DFT results

Crystal & Space group & Method & Result & observed \\
\hline
triclinic nickel(II) hexafluoroantimonate & P-1 & r2SCAN+U+rVV10 & gap slope with pressure -29.1 meV/GPa; calculated gap slope with log volume 0.85 eV; calculated least direct gap slope with log volume 0.98 eV; log moment slope with log volume -0.02; hydrostatic bulk modulus 29.2 GPa & - \\
layered perovskite LiLaTiO4 & - & r²SCAN & gap slope with pressure 22.0 meV/GPa; calculated gap slope with log volume -2.67 eV; calculated least direct gap slope with log volume -2.80 eV; hydrostatic bulk modulus 122 GPa & - \\
Sr4AlRuO8 & Cmmm & r²SCAN & gap slope with pressure -0.2 meV/GPa; calculated gap slope with log volume 0.03 eV; calculated least direct gap slope with log volume -0.11 eV; log moment slope with log volume 0.15; hydrostatic bulk modulus 134 GPa & - \\
monoclinic PtGeSe4 & C2/m & r2SCAN+rVV10 & gap slope with pressure -150 meV/GPa; calculated gap slope with log volume 5.05 eV; calculated least direct gap slope with log volume 3.56 eV; hydrostatic bulk modulus 33.8 GPa & - \\
orthorhombic Rb2Co3S4 & Ibam & r²SCAN & gap slope with pressure -59.4 meV/GPa; calculated gap slope with log volume 1.99 eV; calculated least direct gap slope with log volume 1.81 eV; log moment slope with log volume 0.32; hydrostatic bulk modulus 33.6 GPa & - \\
tetragonal bismuth ferrite & P4mm & r2SCAN+U & gap slope with pressure 8.0 meV/GPa; calculated gap slope with log volume -0.78 eV; calculated least direct gap slope with log volume 1.06 eV; log moment slope with log volume 0.14; hydrostatic bulk modulus 97.6 GPa & BiFeO3 (R3c): bulk modulus = 100 GPa (powder, synchrotron XRD in a diamond anvil cell at room temperature); BiFeO3 (phase not stated): pressure slope of the gap = -58 meV/GPa (bulk, low pressure, below about 3.4 GPa) \\
tetragonal Mn4OF6 & P4_2/nmc & r2SCAN+U & gap slope with pressure 9.4 meV/GPa; calculated gap slope with log volume -1.04 eV; calculated least direct gap slope with log volume -1.04 eV; log moment slope with log volume 0.08; hydrostatic bulk modulus 110 GPa & - \\
Zn4SeS3 & P-43m & r²SCAN & gap slope with pressure 53.4 meV/GPa; calculated gap slope with log volume -4.00 eV; calculated least direct gap slope with log volume -4.00 eV; hydrostatic bulk modulus 74.8 GPa & - \\
K2AgVS4 & Fddd & r2SCAN+rVV10 & gap slope with pressure -2.9 meV/GPa; calculated gap slope with log volume 0.06 eV; calculated least direct gap slope with log volume 0.19 eV; hydrostatic bulk modulus 22.3 GPa & - \\
monoclinic Ba2Mn3O8 & C2/m & r2SCAN+U & gap slope with pressure 25.1 meV/GPa; calculated gap slope with log volume -3.03 eV; calculated least direct gap slope with log volume -3.01 eV; log moment slope with log volume 0.45; hydrostatic bulk modulus 121 GPa & - \\
Ce2(CN2)NCl & Cmmm & r²SCAN & gap slope with pressure -21.9 meV/GPa; calculated gap slope with log volume 1.69 eV; calculated least direct gap slope with log volume 1.39 eV; log moment slope with log volume 0.15; hydrostatic bulk modulus 77.3 GPa & - \\
monoclinic Cs4FeO4 & P2_1/c & r2SCAN+U & gap slope with pressure 39.1 meV/GPa; calculated gap slope with log volume -0.87 eV; calculated least direct gap slope with log volume -0.89 eV; log moment slope with log volume 0.06; hydrostatic bulk modulus 22.2 GPa & - \\
triclinic Y4NiCr3O12 & P-1 & r2SCAN+U & gap slope with pressure -13.5 meV/GPa; calculated gap slope with log volume 2.67 eV; calculated least direct gap slope with log volume 2.90 eV; log moment slope with log volume 0.20; hydrostatic bulk modulus 198 GPa & - \\
K7Nb(SO4)6 & R-3 & r²SCAN & gap slope with pressure -17.0 meV/GPa; calculated gap slope with log volume 0.45 eV; calculated least direct gap slope with log volume 0.46 eV; hydrostatic bulk modulus 26.7 GPa & - \\
BaWF7 & P21/c & r2SCAN+U & gap slope with pressure -12.7 meV/GPa; calculated gap slope with log volume 0.31 eV; calculated least direct gap slope with log volume 0.34 eV; log moment slope with log volume 0.03; hydrostatic bulk modulus 24.1 GPa & - \\
C3H5N9O3 & P21 & r2SCAN+rVV10 & gap slope with pressure -67.1 meV/GPa; calculated gap slope with log volume 1.37 eV; calculated least direct gap slope with log volume 1.61 eV; hydrostatic bulk modulus 20.4 GPa & - \\
monoclinic Sr2Cu5F14 & C2/c & r²SCAN & gap slope with pressure 4.5 meV/GPa; calculated gap slope with log volume -0.30 eV; calculated least direct gap slope with log volume -0.14 eV; log moment slope with log volume 0.01; hydrostatic bulk modulus 65.8 GPa & - \\
orthorhombic gadolinium aluminate & - & r²SCAN & gap slope with pressure 8.0 meV/GPa; calculated gap slope with log volume -1.61 eV; calculated least direct gap slope with log volume -1.69 eV; log moment slope with log volume 0.02; hydrostatic bulk modulus 202 GPa & bulk modulus = 191 GPa (orthorhombic perovskite, single crystal, single-crystal XRD) \\
triclinic C13H12Cl2N4OPb & P-1 & r2SCAN+rVV10 & gap slope with pressure -92.0 meV/GPa; calculated gap slope with log volume 1.53 eV; calculated least direct gap slope with log volume 1.53 eV; hydrostatic bulk modulus 16.6 GPa & - \\
C16H24N6O8 & P-1 & r2SCAN+rVV10 & gap slope with pressure -106 meV/GPa; calculated gap slope with log volume 2.03 eV; calculated least direct gap slope with log volume 2.02 eV; hydrostatic bulk modulus 19.1 GPa & - \\
orthorhombic Na2LiGaAs2 & Cmce & r²SCAN & gap slope with pressure 104 meV/GPa; calculated gap slope with log volume -3.87 eV; calculated least direct gap slope with log volume -3.87 eV; hydrostatic bulk modulus 37.1 GPa & - \\
cubic HfNiGe & F-43m & r²SCAN & gap slope with pressure 6.9 meV/GPa; calculated gap slope with log volume -1.08 eV; calculated least direct gap slope with log volume 0.27 eV; hydrostatic bulk modulus 157 GPa & - \\
monoclinic Ca2GaTaO6 & C2/m & r²SCAN & gap slope with pressure 27.3 meV/GPa; calculated gap slope with log volume -5.08 eV; calculated least direct gap slope with log volume -5.08 eV; hydrostatic bulk modulus 186 GPa & - \\
Sr2CuO2(CO3) & I4/m & r²SCAN & gap slope with pressure 6.8 meV/GPa; calculated gap slope with log volume -0.65 eV; calculated least direct gap slope with log volume -0.70 eV; log moment slope with log volume 0.12; hydrostatic bulk modulus 95.1 GPa & - \\